HSE06 gives cassiterite (SnO2) a volume per atom of 12.1 Å³ per atom. In experiments on it, the volume is 11.92 Å³/atom (diffraction).
SevenNet-0 (machine-learned potential) predicts that LaCu2BiO2Te2 in Cmm2, No. 35 (ordered P4mm structure) has a volume per atom of 20.5 Å³ per atom.
rVV10 predicts that PdSe in Fm-3m, No. 225 has a volume per atom of 19.2 Å³ per atom. Experimentally, PdSe (P42/mbc) has a volume of 19.50 Å³/atom (153 K, diffraction).
PBEsol predicts that Cs2HfF4Br2 in C2/m, No. 12 has a volume per atom of 27.7 Å³ per atom.
PET-OMAD-S (machine-learned potential) predicts that Hf3GeO in Cmcm, No. 63 has a volume per atom of 15.7 Å³ per atom.
MACE-MPA-0 (machine-learned potential) predicts that Al2SiSe in R-3m, No. 166 has a volume per atom of 18.0 Å³ per atom.
PBEsol gives CsGa5S8 in C2/m a volume per atom of 21.6 Å³ per atom.
LDA gives face-centered cubic V a volume per atom of 13.0 Å³ per atom. Measurements on V (Im-3m) find a volume of 13.82 Å³/atom (diffraction).
SevenNet-l3i5 (machine-learned potential) predicts that MgIn7 in Fm-3m, No. 225 has a volume per atom of 26.7 Å³ per atom.
HSE06 predicts that Ca2BiNbO6 in C2/m, No. 12 has a volume per atom of 13.9 Å³ per atom.
PET-OMAD-S+D3(BJ) (machine-learned potential) predicts that Ge2H4O2SSe in Pc, No. 7 (under 2 GPa) has a volume per atom of 12.3 Å³ per atom.
r2SCAN gives Ta8Li in I4/mmm, No. 139 a volume per atom of 17.7 Å³ per atom.
r2SCAN gives SbAsSe in P4/nmm a volume per atom of 23.1 Å³ per atom.
r²SCAN+SOC predicts that Ta3Nb2CN4 in P3m1 has a volume per atom of 10.9 Å³ per atom.
HSE12 gives Co2Ru4Ni6Cu3 in C2/m, No. 12 (remark: doubtful) a volume per atom of 12.6 Å³ per atom.
OFR2 gives LaIrSi in P213, No. 198 a volume per atom of 21.6 Å³ per atom. Experiment gives it a volume of 21.47 Å³/atom (diffraction).
r²SCAN+D3(BJ) predicts that CO2 in Pnma, No. 62 (remark: doubtful: two programs disagree under rVV10) has a volume per atom of 14.0 Å³ per atom. Experimentally, CO2 (Pa-3) has a volume of 14.82 Å³/atom (150 K, diffraction).
r²SCAN0 predicts that wurtzite MgTe in P63mc (-3% uniaxial strain along [11-20]) has a volume per atom of 32.9 Å³ per atom. When unstrained MgTe (P63mc) is measured, the volume is 32.42 Å³/atom (diffraction).
SevenNet-l3i5 (machine-learned potential) predicts that TiNb6 in I4/mmm, No. 139 has a volume per atom of 18.0 Å³ per atom.
optB88-vdW gives NaHSe in P4mm, No. 99 a volume per atom of 25.1 Å³ per atom.
PBEsol gives SnGa4O7 in Pc, No. 7 a volume per atom of 14.0 Å³ per atom.
PBEsol gives Ba2CaS3 in P-3m1, No. 164 a volume per atom of 28.4 Å³ per atom.
rVV10 predicts that C14H16Cl2N2O6 in P-1, No. 2 (under 0.5 GPa) has a volume per atom of 9.2 Å³ per atom. When C14H16Cl2N2O6 (P-1) at ambient pressure is measured, the volume is 9.91 Å³/atom (180 K, diffraction).
r²SCAN+SOC predicts that Ba5Mg in Cmmm, No. 65 has a volume per atom of 55.6 Å³ per atom.
LDA predicts that Ca2Sr2SiGe in P-4m2, No. 115 (under 3 GPa) has a volume per atom of 29.5 Å³ per atom.
PET-MAD-S 1.6 (machine-learned potential) gives W4Ir2PtAg in Pmm2, No. 25 a volume per atom of 15.2 Å³ per atom.
r²SCAN+D3(BJ) predicts that TaPtSe3Te in Cm, No. 8 ((100) biaxial strain, ε = -2%) has a volume per atom of 23.1 Å³ per atom.
PBEsol predicts that NbWGe2Si2 in C2/m, No. 12 (under 2.5 GPa) has a volume per atom of 14.5 Å³ per atom.
r²SCAN+rVV10 predicts that CoPt5Zn4 in P4/mmm, No. 123 has a volume per atom of 13.8 Å³ per atom.
PET-OMat-S (machine-learned potential) predicts that Ni3B2 in P4/mbm, No. 127 (under 6 GPa) has a volume per atom of 8.3 Å³ per atom.
PBEsol predicts that BeHgGe2N4 in C222, No. 21 has a volume per atom of 15.8 Å³ per atom.
HSE06 predicts that cubic ScPb2TaO6 in Fm-3m, No. 225 (under 12 GPa) has a volume per atom of 12.6 Å³ per atom.